formula & symmetry & system & theory & remark & result & observed \\
\hline
GaN (gallium mononitride) & P6_3mc & ordered substitutional alloy with Al occupying 1/4 of the Ga sites, hexagonal wurtzite, P3m1-symmetric Ga3AlN4 cell with no net charge, containing pure Al (0001) atomic layers, stretched along [0001], free of lateral and shear stress & RPBE & - & true tensile stress at 13.8% strain 28.0 GPa; true tensile stress at 15% strain 26.7 GPa & - \\
zinc-blende carborundum & - & Sc incorporated on the C sublattice (Sc_C), charge state +3, off-site Sc (interstitial–vacancy-like), free-carrier scattering neglected, defect concentration 1×10²⁰ cm⁻³ & HSE06 (partly with r²SCAN force constants) + T-matrix and Boltzmann transport & the same calculation in r2SCAN missed its lab check on dopants that give free carriers; the defect's scattering is probably a little low; from a small supercell, whose images affect the defect strongly; rough, as an atom is too loosely held to be harmonic & lattice thermal conductivity at 300 K with a boundary scattering length of 20 nm 26.2 W/mK; lattice thermal conductivity at 300 K with a boundary scattering length of 100 nm 50.3 W/mK; lattice thermal conductivity at 300 K with a boundary scattering length of 1000 nm 77.8 W/mK & - \\
the gas-phase dissociative electron attachment e⁻ + Al(NEt2)2 → Al(NEt2) + NEt2⁻ & - & - & ωB97M-V//ωB97X-D3(BJ) & not checked against measurements & thermodynamic energy threshold E_thr at 0 K 1.11 eV & - \\
gaseous Hf(NCO)⁻ & - & triplet, anion of: (isocyanato)hafnium & ωB97M-V//ωB97X-D3(BJ) & the singlet is spin-contaminated, so the true gap is probably about twice this & ΔE_elec(singlet − triplet) 0.24 eV & - \\
amorphous hydrogenated silicon carbonitride (a-SiCN:H) containing 21 at.% hydrogen (Si46N32C26H28 model) & - & one NO molecule, single-cell bottleneck, center-to-nearest-atom distance 1.83 Å in the pristine glass, closest approach 1.93 Å between O and H & r²SCAN+rVV10 & not checked against measurements; the glass is a bond-switching model; the search can miss sites where the gas takes an electron or reacts; for the intact gas, which may also react with the glass; the gas reacts beyond the saddle & percolation barrier for permeation through the glass, measured from the free gas 0.89 eV; migration barrier from the lowest-energy site to the highest saddle point on the most favorable path through the glass 1.27 eV; zero-point energy correction to the permeation barrier 0.05 eV & - \\
breakdown of Al(CH3)2Cl already adsorbed on Al/Ir-terminated IrAl(110) into Al(CH3)Cl* and CH3* & - & - & rev-vdW-DF2 & this method puts whole depositions too far uphill & ΔrE for separately adsorbed species -0.21 eV & - \\
dissociation AlH* → Al* + H* on Al/Co-terminated CoAl(110) & - & - & optB88-vdW//rev-vdW-DF2 & the same calculation in rev-vdW-DF2 missed its lab check & Ea from the adsorbed reactant 0.23 eV & - \\
breakdown of Mo(CH2CHCHCH2)(CH2CHCHCH) already adsorbed on molybdenum (110) into Mo(CH2CHCHCH2)* and CH2CHCHCH* & - & - & RPBE//rev-vdW-DF2 & - & Ea from the adsorbed reactant 0.92 eV & - \\
gas-phase dissociative electron attachment e⁻ + SiMeF → SiMe + F⁻ & - & - & PBE0-D3(BJ)//ωB97X-D3(BJ) & not checked against measurements & thermodynamic energy threshold E_thr at 0 K 2.88 eV & - \\
InGaZnO4 (amorphous, low density, 5.53 g/cm³) & - & Ga atom (bonded to 4 O; to 5 O without the defect; 2.09 Å from the defect) at an O vacancy (charge +2; the missing O was bonded to 3 In and 1 Ga; nearest metals Ga at 2.1 Å, In at 2.4 Å, In at 2.4 Å, In at 2.6 Å and In at 3.1 Å) & LAK on r²SCAN geometries & such values missed their lab check; a learned potential made the glass & nuclear quadrupole coupling constant C_Q of ⁷¹Ga 14.2 MHz & - \\
polar orthorhombic (Pca21) ZrO2 with Sn on 6.25% of the cation sites & - & all stresses relaxed to zero, one SQS model Zr30Sn2O64, homogeneous (not domain-wall) switching with polar and spacer layers swapped & r²SCAN+rVV10 & this method missed its lab check; another path to the same state is lower; real films switch at far lower fields & intrinsic switching field from the maximum slope of the energy path, forward 13.1 MV/cm; Ec,int from the path's maximum slope, backward direction 13.2 MV/cm & - \\
Si (elemental silicon) & Fd-3m & ordered substitutional alloy with C occupying 1/32 of the Si sites, electrically neutral I-43m cell of Si31C, tensile test along [111], fully relaxed apart from the imposed strain & r²SCAN & past the peak, where the crystal may have given way & deformation energy ΔE at 13.1% strain in tension 172.6 meV/atom & - \\
sinoite (disilicon dinitride oxide) & - & Al incorporated on the Si sublattice (Al_Si), charge -1, atom: O with 1 Si at 1.58 Å and 1 Al at 1.72 Å, 1.7 Å from the defect & r²SCAN ΔSCF & such values missed their lab check & binding-energy shift of the O 1s photoemission peak from its position in the defect-free material -1.78 eV; initial-state contribution to the O 1s core-level shift relative to the perfect crystal -1.75 eV; final-state term of the O 1s CLS (referenced to the defect-free bulk) -0.03 eV & - \\
unsupported (001) thin film of brookite-phase TiO2 with 2 cation layers & - & pristine surface, indexed using lattice parameters 9.2, 5.4 and 5.1 Å & HSE06 on r²SCAN+rVV10 geometries & not checked against measurements; these methods wrongly put other TiO2 phases below rutile & relative energy of the corresponding bulk phase (bulk rutile, P42/mnm, taken as zero) -41.7 meV per cation & - \\
gas-phase reaction W(NtBu)2(OtBu)2 → W(NtBu)2(OH)(OtBu) + Me2C=CH2 & - & - & ωB97M(2)//ωB97M-V & not checked against measurements & one-step activation enthalpy at 298 K 223.8 kJ mol⁻¹ & - \\
wurtzite ZnO & P63mc & Cu on Zn's site next to a vacancy of Zn, charge -1, spin 1, about Cs symmetry, nucleus: O with 1 Cu at 1.82 Å and 2 Zn at 1.94 Å, 1.82 Å from the atom with the most spin & HSE06 & - & net p-electron spin within the atom's projector augmented-wave sphere 0.352 electrons & - \\
amorphous Al2O3 with 7.2×10¹⁴ OH/cm² & - & reaction C3H9OSi* + H2O → C3H10OSi + OH* at a full inhibitor layer of (dimethylamino)trimethylsilane (bound by SiMe3(NMe2) + H* → SiC3H9* + C2H7N; 2.7 per nm²), 1.11 nm² slab cell, gas phase at 10 Pa & transition-state theory on optB88-vdW//r²SCAN+rVV10 & r2SCAN+rVV10 missed its lab check on layers' densities and losses; a higher saddle may lie on the way; one patch of a glass that a learned potential made; other bonds change too; the slab has a lower form & log₁₀ of the net reaction rate per surface site (s⁻¹) at 150 °C, side reactions ignored -5.2; log₁₀ of the net reaction rate per surface site (s⁻¹) at 250 °C, side reactions ignored -4.1; log₁₀ of the net reaction rate per surface site (s⁻¹) at 350 °C, side reactions ignored -3.4; log₁₀ of the net reaction rate per surface site (s⁻¹) at 450 °C, side reactions ignored -2.8 & - \\
amorphous SiO2 with 4.1 OH per nm² & - & reaction pyrrole → NC4H4* + H* (by N-H scission, opening one of the surface's Si-O bonds), 1.45 nm² cell & optB88-vdW//r²SCAN+rVV10 & r2SCAN+rVV10 missed its lab check on barriers; one patch of a glass that a learned potential made; the slab has a lower form & apparent activation energy relative to the separated reactants 1.21 eV & - \\
NaCl-type lutetium monobismuthide & - & - & r²SCAN & without dispersion, so weakly bound layers or chains may lie too far apart & lattice parameter a 6.201 angstrom & a = 6.16 Å \\
gaseous HfBr⁺ & - & singlet, cation of: hafnium monobromide & ωB97X-D3(BJ) & - & internuclear separation R(Hf–Br) 2.344 angstrom & - \\
bare (0001) face of ruthenium & - & full inhibitor layer of (diethylamino)trimethylsilane (bound by SiMe3(NEt2) → SiC7H18N* + ½ H2), 1.57 nm² surface unit cell, packing density 1.9 molecules/nm² & RPBE//r²SCAN+rVV10 & r2SCAN+rVV10 missed its lab check on layers' densities and losses & layer-averaged reaction energy per molecule 1.32 eV; ΔEr of re-attaching the weakest-held molecule 1.29 eV & - \\
2H-tungsten(IV) selenide & - & complex of a missing Se atom and P incorporated on the Se sublattice (v_Se–P_Se), 2H phase, experimental lattice constants, charge state 0, C_3v symmetry & HSE06 & - & average distance between the defect P atom and 3 neighboring W atoms 2.345 angstrom & - \\
the Σ67 (972)[-111] symmetric tilt grain boundary in fcc Ir & - & - & PBEsol & the same calculation in r2SCAN missed its lab check & grain boundary energy per unit area 2.071 J m-2 & - \\
amorphous In-Ga-Zn-O (In:Ga:Zn = 1:1:4) & - & O atom (bonded to 4 Zn; 3.49 Å from the defect) at interstitial H (charge +1; as a hydroxyl; nearest metals Zn at 2.5 Å, Zn at 2.5 Å, In at 2.6 Å, Zn at 2.7 Å and In at 2.7 Å) & HSE06 on r²SCAN geometries & such values missed their lab check; a learned potential made the glass; includes a lasting rearrangement of the glass & C_Q(¹⁷O) 2.62 MHz & - \\
CoSi2 (cobalt disilicide) & Fm-3m & free-standing (110) slab, 0.75 nm thick,, 4 layers of atoms, upper face decorated with ordered fluorine adatoms at an areal density of 5 nm⁻² & RPBE on rescaled r²SCAN geometries & - & density of states at the Fermi energy per conductor atom 0.502 states/(eV atom) & - \\
GaN (wurtzite), Lu content 8.33% of cation sites & - & (0001) film, +3% epitaxial strain, one Ga44Lu4N48 SQS supercell & LDA & not checked against measurements & longitudinal sound velocity v33^D 6.97 km/s & - \\
hydroxylated m-ZrO2(-111) with 4.5 bridging OH/nm² & - & bis(ethylcyclopentadienyl)ruthenium adsorbed on a full inhibitor layer of 3-hexyne (bound by hexyne + H* → C6H11*; 3.0 per nm²), less one molecule per cell,, 1.33 nm² of surface per supercell & transition-state theory on rev-vdW-DF2//r²SCAN+rVV10 & not checked against measurements; the reference layer relaxed to a lower form; with estimated vibrations & common logarithm of k_des in s⁻¹ for the molecularly adsorbed species leaving intact at 150 °C 12.1 & - \\
a free-standing (001) film of 6 cation layers cut from monoclinic (P21/c) HfO2 & - & with 1 H2O taken up on each face per 26 Å² cell & HSE06 on r²SCAN+rVV10 geometries & this method missed its lab check; sensitive to the arrangement of H; the k-mesh can miss a band edge & ionisation potential from the bulk valence band maximum averaged over the two faces 7.84 eV & - \\
amorphous Si3N4 with 4.3 NH2 and 4.3 NH per 100 Å² of surface & - & reaction Ru(tmm)(CO)3 → Ru(tmm)(CO)2* + CO (Ru(tmm)(CO)3 = tricarbonyl(trimethylenemethane)ruthenium) at a full inhibitor layer of butyltrihydroxysilane (bound by Si(nBu)(OH)3 + NH2* → SiC4H11O3* + NH3; 3.4 per nm²), less one molecule per cell,, 1.16 nm² slab cell, gas phase at 10 Pa & transition-state theory on r²SCAN+rVV10 & not checked against measurements; its edge-sharing tetrahedra may be unusually reactive; one patch of a glass that a learned potential made; the reference layer relaxed to a lower form; the slab has a lower form; with estimated vibrations & log10 A (s⁻¹), reaction from the adsorbed state, 250 °C 13.5; log10 of the surface reaction rate constant relative to the adsorbed state, k in s⁻¹, T = 250 °C -7.6 & - \\
amorphous oxide of Ga and Zn in the atomic ratio 1:1 & - & O atom (bonded to 3 Ga; 3.78 Å from the defect) at an O vacancy holding one H (charge -1; as H on metal; the missing O was bonded to 2 Ga and 1 Zn; nearest metals Ga at 1.9 Å, Zn at 1.9 Å, Ga at 2.4 Å, Zn at 3.2 Å and Ga at 3.3 Å) & r²SCAN & such values missed their lab check; a learned potential made the glass; metals trap two of the electrons, and in HSE06 such forms are almost never as stable as charge +1 & C_Q(¹⁷O) 6.04 MHz; η (EFG) 0.46 & - \\
aluminum vacancy on the (331) face of fcc aluminum & - & bulk-truncated surface & r²SCAN & this method missed its lab check on pure metals' adatoms & barrier height for migration along the [-110] direction 0.63 eV; activation energy Q for diffusion in the [-110] direction, including formation and migration 0.83 eV; migration energy barrier transverse to [-110] 1.34 eV; activation energy Q for diffusion across the [-110] direction, including formation and migration 1.54 eV & - \\
vacancy-compensated Er-doped Pca2₁ Hf0.5Zr0.5O2, Er on 6.25% of cation sites and vacancies on 1.56% of O sites & - & (111)-oriented film, ε = -2% (biaxial), one Hf15Zr15Er2O63 special quasirandom structure, monodomain, x1 along the long cell axis, x3 along P referenced to fluorite & PBEsol & not checked against measurements & 33 component of the piezoelectric stress tensor e -1.68 C/m2; 31 component of the piezoelectric stress tensor e -0.79 C/m2; 32 component of the piezoelectric stress tensor e -1.57 C/m2; 15 component of the piezoelectric stress tensor e -0.08 C/m2; 24 component of the piezoelectric stress tensor e 0.78 C/m2 & - \\